Calculations on orthorhombic TiVO<sub>4</sub> in Cmmm ((010) biaxial strain, ε = +0.5%) with PBEsol yield a lattice constant a of 6.472 Å, a lattice constant b of 6.488 Å, a lattice constant c of 2.889 Å, a density of 4.456 g/cm³, a mean distance to the nearest neighbour of 1.924 Å and a shortest distance from Ti to its first shell of neighbours of 1.936 Å. Experiment gives Ca2SiO4 (gamma orthorhombic, Pnma) a = 11.214, b = 6.758, c = 5.076 Å (powder, Pnma setting, X-ray diffraction, on the paper's own axes). Experiment gives unstrained Ca2SiO4 (γ (olivine structure), Pnma) a density of 2.97 g/cm³ (293 K). Calculations on gamma-dicalcium silicate ((001) biaxial strain, ε = -3%) with r2SCAN yield a lattice constant a of 10.90 Å, a lattice constant b of 6.562 Å, a lattice constant c of 5.202 Å, a density of 3.076 g/cm³, a mean distance to the nearest neighbour of 1.818 Å and a shortest distance from Si to its first shell of neighbours of 1.627 Å. Calculations on Si2GeO6 in C222 (-1.6% biaxial strain in the (001) plane) with PBEsol yield a lattice constant a of 5.061 Å, a lattice constant b of 8.903 Å, a lattice constant c of 5.781 Å, a density of 2.866 g/cm³, a mean distance to the nearest neighbour of 1.627 Å and a shortest distance from Ge to its first shell of neighbours of 1.728 Å. With PBE+D3(BJ), we obtain for monoclinic FeNbSe<sub>4</sub> in Cm a lattice constant a of 12.65 Å, a lattice constant b of 3.376 Å, a lattice constant c of 5.571 Å, a density of 6.555 g/cm³, a mean distance to the nearest neighbour of 2.439 Å and a β of the conventional cell of 98.44 °.